Calculated properties

orthorhombic CsPbBr3 (space group Pnma)
functional: PBEsol
lattice constant a: 9.680 Å
lattice constant b: 4.543 Å
lattice constant c: 16.65 Å
density: 5.260 g/cm³
mean distance to the nearest neighbour: 3.084 Å
shortest distance from Br to its first shell of neighbours: 2.856 Å
observed: a = 8.261 Å (powder XRD, on the paper's own axes), density = 4.86 g/cm³ (orthorhombic)

In4TeSSe2, sheet
functional: PBEsol
lattice constant a: 4.037 Å
lattice constant b: 6.964 Å
mean distance to the nearest neighbour: 2.623 Å
height between the outermost atoms: 5.566 Å

Cd3SeTe2 (space group I-4m2)
functional: PBEsol
lattice constant a: 4.503 Å
lattice constant c: 18.97 Å
density: 5.796 g/cm³
mean distance to the nearest neighbour: 2.731 Å

Hf3ZrC3N (space group Pmmm)
functional: r²SCAN
lattice constant a: 3.273 Å
lattice constant b: 4.615 Å
lattice constant c: 6.547 Å
density: 11.37 g/cm³
mean distance to the nearest neighbour: 2.304 Å

Hf3ZrO8 (space group P-4m2), +0.8% biaxial strain in the (110) plane
functional: LDA
lattice constant a: 3.544 Å
lattice constant c: 10.25 Å
density: 9.732 g/cm³
mean distance to the nearest neighbour: 2.056 Å
shortest distance from Hf to its first shell of neighbours: 2.053 Å
longest distance from Hf to its first shell of neighbours: 2.332 Å

BiSbTe3 (space group Pmc21), -0.8% (001) biaxial strain
functional: PBE+D3(BJ)
lattice constant a: 4.241 Å
lattice constant b: 12.03 Å
lattice constant c: 12.65 Å
density: 7.348 g/cm³
mean distance to the nearest neighbour: 2.959 Å
shortest distance from Sb to its first shell of neighbours: 2.866 Å

W2Mo2SeS7 (space group Cm), +3% (100) biaxial strain
functional: PBE+D3(BJ)
lattice constant a: 24.79 Å
lattice constant b: 3.261 Å
lattice constant c: 5.646 Å
density: 6.448 g/cm³
mean distance to the nearest neighbour: 2.434 Å
shortest distance from W to its first shell of neighbours: 2.419 Å

ZrWMo2N4 (space group P-3m1), +2.4% (0001) biaxial strain
functional: PBE
lattice constant a: 2.976 Å
lattice constant c: 11.46 Å
density: 9.884 g/cm³
mean distance to the nearest neighbour: 2.208 Å
shortest distance from Mo to its first shell of neighbours: 2.188 Å
longest distance from Mo to its first shell of neighbours: 2.247 Å